{"formula": "AlCo3", "sg": "Pm-3m", "xc": "DFT-LDA", "magnetic moment [μB/atom]": 0.9}
{"formula": "Sn2Ge2SSe3", "sg": "Pm", "case": "2D form, N = 2 layers", "xc": "HSE06 hybrid DFT", "remark": "doubtful: the step to a band edge, which was taken from another method's bands, may not hold here", "ionization potential [eV]": 3.7}
{"formula": "W2Se3Te", "sg": "C2/m", "case": "2D form, 1L", "xc": "HSE06@PBE", "calculated smallest direct gap [eV]": 1.996}
{"formula": "CsCl-type MgPd(110) slab", "case": "film thickness 6.8 Å", "xc": "GGA-PBEsol", "work function [eV]": 3.9}
{"formula": "TaMoS2Se2", "sg": "P3m1", "case": "Sb substituting for Se (next to 3 Mo), 1 in 8", "xc": "PET-OMat-S (machine-learned potential)", "remark": "doubtful: it includes the strain energy of another functional's geometry", "substitution energy [eV]": 1.5}
{"formula": "Ge6Si", "sg": "C2/m", "xc": "GGA-PBE", "lattice constant a [Å]": 17.57, "lattice constant b [Å]": 4.046, "lattice constant c [Å]": 9.886}
{"formula": "monoclinic TiO", "xc": "CHGNet 0.3.0 (machine-learned potential)", "volume [Å³/atom]": 11, "lab value": "volume = 10.80 Å³/atom (diffraction)"}
{"formula": "MoSeS", "sg": "P-3m1", "case": "neutral Mo vacancy (next to 6 Se), 36-atom cell, from the pure elements", "xc": "MACE-MPA-0+D3(BJ) (machine-learned potential)", "formation energy [eV]": 3.8}